Within PET-OMat-S (machine-learned potential), Pb2Cs2Br3Cl3 (Cm) is found to have a V/N of 38.2 A^3/atom. the sodium calcium tin chloride Na2CaSnCl6 (R3) was studied in B3LYP+SOC, where its V/N equals 28.5 A^3/atom. hcp elemental iron (P6_3/mmc) (biaxially strained by -0.75% in the (11-20) plane) was studied in LDA, where its V/N equals 9.4 A^3/atom. Experimentally, unstrained Fe (Im-3m) has a volume of 11.76 Å³/atom (298 K, diffraction). intermetallic TaNb3Au6 (Amm2) was studied in HSE06, where its V/N equals 17.3 A^3/atom.